[Boltzmann equation in PET-MAD, on a structure that the potential relaxed and DFT didn't] CuPdO2 [Pmmm], temperature: 300: share of the lattice thermal conductivity that is tunnelling between modes at 300 K by the Boltzmann equation in a learned potential = 0.30 %, share of the heat-carrying phonons' scattering that is by four-phonon collisions at 300 K by the Boltzmann equation in a learned potential = 8.3 %, free path beyond which half of the heat is carried at 300 K by the Boltzmann equation in a learned potential = 70.8 nm, lattice thermal conductivity along a at 300 K by the Boltzmann equation in a learned potential = 31.48 W/(m K), lattice thermal conductivity along b at 300 K by the Boltzmann equation in a learned potential = 58.06 W/(m K), lattice thermal conductivity along c at 300 K by the Boltzmann equation in a learned potential = 34.48 W/(m K)
[Boltzmann equation in PET-MAD, on a structure that the potential relaxed and DFT didn't] MgZn2O3 [P3m1, no. 156], temperature: 300: share of the lattice thermal conductivity that is tunnelling between modes at 300 K by the Boltzmann equation in a learned potential = 0.81 %, share of the heat-carrying phonons' scattering that is by four-phonon collisions at 300 K by the Boltzmann equation in a learned potential = 8.1 %, free path beyond which half of the heat is carried at 300 K by the Boltzmann equation in a learned potential = 71.4 nm, lattice thermal conductivity along a at 300 K by the Boltzmann equation in a learned potential = 38.95 W/(m K), lattice thermal conductivity along b at 300 K by the Boltzmann equation in a learned potential = 38.95 W/(m K), lattice thermal conductivity along c at 300 K by the Boltzmann equation in a learned potential = 19.04 W/(m K)
[Boltzmann equation in PET-MAD, on a structure that the potential relaxed and DFT didn't] AgInO2 [R-3m, no. 166], temperature: 300, grain: 50: share of the lattice thermal conductivity that is tunnelling between modes at 300 K by the Boltzmann equation in a learned potential = 0.81 %, share of the heat-carrying phonons' scattering that is by four-phonon collisions at 300 K by the Boltzmann equation in a learned potential = 17.2 %, free path beyond which half of the heat is carried at 300 K by the Boltzmann equation in a learned potential = 42.1 nm, lattice thermal conductivity along a at 300 K by the Boltzmann equation in a learned potential = 13.50 W/(m K), lattice thermal conductivity along b at 300 K by the Boltzmann equation in a learned potential = 13.50 W/(m K), lattice thermal conductivity along c at 300 K by the Boltzmann equation in a learned potential = 18.36 W/(m K)
[Boltzmann equation in PET-MAD, on a structure that the potential relaxed and DFT didn't] Pd2SnO6 [Pnnm, no. 58], temperature: 300: share of the lattice thermal conductivity that is tunnelling between modes at 300 K by the Boltzmann equation in a learned potential = 3.20 %, share of the heat-carrying phonons' scattering that is by four-phonon collisions at 300 K by the Boltzmann equation in a learned potential = 10.4 %, free path beyond which half of the heat is carried at 300 K by the Boltzmann equation in a learned potential = 48.8 nm, lattice thermal conductivity along a at 300 K by the Boltzmann equation in a learned potential = 13.84 W/(m K), lattice thermal conductivity along b at 300 K by the Boltzmann equation in a learned potential = 16.00 W/(m K), lattice thermal conductivity along c at 300 K by the Boltzmann equation in a learned potential = 15.17 W/(m K)
[Boltzmann equation in PET-MAD, on a structure that the potential relaxed and DFT didn't] La2ZrS5 [Pnma, no. 62], temperature: 300: share of the lattice thermal conductivity that is tunnelling between modes at 300 K by the Boltzmann equation in a learned potential = 15.00 %, share of the heat-carrying phonons' scattering that is by four-phonon collisions at 300 K by the Boltzmann equation in a learned potential = 7.0 %, free path beyond which half of the heat is carried at 300 K by the Boltzmann equation in a learned potential = 27.5 nm, lattice thermal conductivity along a at 300 K by the Boltzmann equation in a learned potential = 1.42 W/(m K), lattice thermal conductivity along b at 300 K by the Boltzmann equation in a learned potential = 2.55 W/(m K), lattice thermal conductivity along c at 300 K by the Boltzmann equation in a learned potential = 1.88 W/(m K)
[Boltzmann equation in PET-OMat, on a structure that the potential relaxed and DFT didn't] La4Cu3MoO12 [Pmmn, no. 59], temperature: 300: share of the lattice thermal conductivity that is tunnelling between modes at 300 K by the Boltzmann equation in a learned potential = 18.00 %, share of the heat-carrying phonons' scattering that is by four-phonon collisions at 300 K by the Boltzmann equation in a learned potential = 9.0 %, free path beyond which half of the heat is carried at 300 K by the Boltzmann equation in a learned potential = 21.7 nm, lattice thermal conductivity along a at 300 K by the Boltzmann equation in a learned potential = 1.84 W/(m K), lattice thermal conductivity along b at 300 K by the Boltzmann equation in a learned potential = 2.25 W/(m K), lattice thermal conductivity along c at 300 K by the Boltzmann equation in a learned potential = 2.02 W/(m K)
[Boltzmann equation in PET-MAD, on a structure that the potential relaxed and DFT didn't] GeO2 [P3121, no. 152], temperature: 300: share of the lattice thermal conductivity that is tunnelling between modes at 300 K by the Boltzmann equation in a learned potential = 3.60 %, share of the heat-carrying phonons' scattering that is by four-phonon collisions at 300 K by the Boltzmann equation in a learned potential = 18.6 %, free path beyond which half of the heat is carried at 300 K by the Boltzmann equation in a learned potential = 30.3 nm, lattice thermal conductivity along a at 300 K by the Boltzmann equation in a learned potential = 4.91 W/(m K), lattice thermal conductivity along b at 300 K by the Boltzmann equation in a learned potential = 4.91 W/(m K), lattice thermal conductivity along c at 300 K by the Boltzmann equation in a learned potential = 10.39 W/(m K) [experiment: GeO2 (P42/mnm): thermal conductivity 52.9 W/(m K) (film, 1100 nm, along c, 300 K, time-domain thermoreflectance)]
[Boltzmann equation in PET-MAD, on a structure that the potential relaxed and DFT didn't] MgAl2GeAs4 [I-42m, no. 121], temperature: 300: share of the lattice thermal conductivity that is tunnelling between modes at 300 K by the Boltzmann equation in a learned potential = 0.29 %, share of the heat-carrying phonons' scattering that is by four-phonon collisions at 300 K by the Boltzmann equation in a learned potential = 9.7 %, free path beyond which half of the heat is carried at 300 K by the Boltzmann equation in a learned potential = 352.2 nm, lattice thermal conductivity along a at 300 K by the Boltzmann equation in a learned potential = 28.97 W/(m K), lattice thermal conductivity along b at 300 K by the Boltzmann equation in a learned potential = 28.97 W/(m K), lattice thermal conductivity along c at 300 K by the Boltzmann equation in a learned potential = 27.62 W/(m K)
[Boltzmann equation in PET-OMAD, on a structure that the potential relaxed and DFT didn't] BN [P63/mmc, no. 194], temperature: 300, grain: 20: share of the lattice thermal conductivity that is tunnelling between modes at 300 K by the Boltzmann equation in a learned potential = 0.00 %, share of the heat-carrying phonons' scattering that is by four-phonon collisions at 300 K by the Boltzmann equation in a learned potential = 8.0 %, free path beyond which half of the heat is carried at 300 K by the Boltzmann equation in a learned potential = 82.0 nm, lattice thermal conductivity along a at 300 K by the Boltzmann equation in a learned potential = 299.11 W/(m K), lattice thermal conductivity along b at 300 K by the Boltzmann equation in a learned potential = 299.11 W/(m K), lattice thermal conductivity along c at 300 K by the Boltzmann equation in a learned potential = 3.21 W/(m K) [experiment: BN (hexagonal, P63/mmc): thermal conductivity 585 W/(m K) (in the basal plane, bulk, boron-10 isotopically enriched), thermal conductivity 1.7 W/(m K) (polycrystal, along c, 298 K, pyrolytic BN, textured)]
[Boltzmann equation in PET-MAD, on a structure that the potential relaxed and DFT didn't] LaMgAsO [P4/nmm, no. 129], temperature: 300: share of the lattice thermal conductivity that is tunnelling between modes at 300 K by the Boltzmann equation in a learned potential = 1.33 %, share of the heat-carrying phonons' scattering that is by four-phonon collisions at 300 K by the Boltzmann equation in a learned potential = 7.3 %, free path beyond which half of the heat is carried at 300 K by the Boltzmann equation in a learned potential = 30.3 nm, lattice thermal conductivity along a at 300 K by the Boltzmann equation in a learned potential = 12.32 W/(m K), lattice thermal conductivity along b at 300 K by the Boltzmann equation in a learned potential = 12.32 W/(m K), lattice thermal conductivity along c at 300 K by the Boltzmann equation in a learned potential = 3.45 W/(m K)
[Boltzmann equation in PET-MAD, on a structure that the potential relaxed and DFT didn't] GaAl3N4 [I-42m], temperature: 300: share of the lattice thermal conductivity that is tunnelling between modes at 300 K by the Boltzmann equation in a learned potential = 0.25 %, share of the heat-carrying phonons' scattering that is by four-phonon collisions at 300 K by the Boltzmann equation in a learned potential = 1.5 %, free path beyond which half of the heat is carried at 300 K by the Boltzmann equation in a learned potential = 244.3 nm, lattice thermal conductivity along a at 300 K by the Boltzmann equation in a learned potential = 103.26 W/(m K), lattice thermal conductivity along b at 300 K by the Boltzmann equation in a learned potential = 103.26 W/(m K), lattice thermal conductivity along c at 300 K by the Boltzmann equation in a learned potential = 94.04 W/(m K)
[Boltzmann equation in PET-MAD, on a structure that the potential relaxed and DFT didn't] ZnGeO3 [P63/mmc, no. 194], temperature: 300: share of the lattice thermal conductivity that is tunnelling between modes at 300 K by the Boltzmann equation in a learned potential = 11.26 %, share of the heat-carrying phonons' scattering that is by four-phonon collisions at 300 K by the Boltzmann equation in a learned potential = 12.3 %, free path beyond which half of the heat is carried at 300 K by the Boltzmann equation in a learned potential = 6.8 nm, lattice thermal conductivity along a at 300 K by the Boltzmann equation in a learned potential = 3.96 W/(m K), lattice thermal conductivity along b at 300 K by the Boltzmann equation in a learned potential = 3.96 W/(m K), lattice thermal conductivity along c at 300 K by the Boltzmann equation in a learned potential = 5.35 W/(m K)